Ni3In7 (Im-3m) by r²SCAN => net spin moment 0.00 μB per atom
Cr₄AlCuS₈ (F4̄3m, no. 216), (100) face by r²SCAN (remark: may be polar) => surface energy per unit area 0.73 J m-2
Sn₄CoGd₂ (Amm2, no. 38) by r²SCAN (remark: the magnetic order is undecided) => maximum local magnetic moment 7.19 μ_B, J_s 0.00 T, Fermi-level spin polarization magnitude 0.00 %
stannite HgCu₂SiTe₄, (001) face by r²SCAN+rVV10 (remark: may be polar) => surface energy per unit area 0.92 J m-2
MgCaSi (Pnma, no. 62) by r²SCAN => ΔE_f -0.50 eV per atom
Ru₂BiO₆ (P3̄1m, no. 162) by r²SCAN => K_0 145 GPa
Magnéli phase V₄O₇, (011) face by r²SCAN => surface energy per unit area 1.06 J m-2
CaMnGe2O6 (C2/c) by r²SCAN+U => maximum local magnetic moment 4.21 μ_B, J_s 0.00 T, ferromagnetic stabilization energy relative to the lowest competing magnetic order -8 meV per magnetic atom [measured: ordered moment 4.1 μB (for Mn, 1.4 K)]
half-Heusler MgLiP (F4̄3m, no. 216) by r²SCAN+rVV10 => crystal density 1.94 g/cm^3, decomposition energy ΔE_d (compound minus competing phases) -91 meV atom⁻¹, cohesive energy 3.22 eV per atom
double perovskite MoNiBa₂O₆ by r²SCAN+U => calculated smallest direct band-gap energy E_g,dir 2.83 eV
NiVGe (Pnma, no. 62), (210) face by r²SCAN => surface energy per unit area 1.80 J m-2
Co5Pt7 (Cm) by r²SCAN => maximum local magnetic moment 2.23 μ_B, J_s 0.89 T, Fermi-level spin polarization magnitude 42 %, ferromagnetic stabilization energy relative to the lowest competing magnetic order 20 meV per magnetic atom
TaCsTe₃ (P6₃/mmc, no. 194) by r²SCAN+rVV10 => net spin moment 0.00 μB per atom
Co₂Gd₃Ge₄ (C2/m, no. 12), (100) face by r²SCAN => surface energy per unit area 1.25 J m-2
NbPtGe (Pnma) by r²SCAN => shear modulus G 57 GPa, Young's modulus 157 GPa
GdCoAl4 (Cmcm) by r²SCAN => maximum local magnetic moment 7.12 μ_B, J_s 0.00 T, Fermi-level spin polarization magnitude 0.00 %, ferromagnetic stabilization energy relative to the lowest competing magnetic order -17 meV per magnetic atom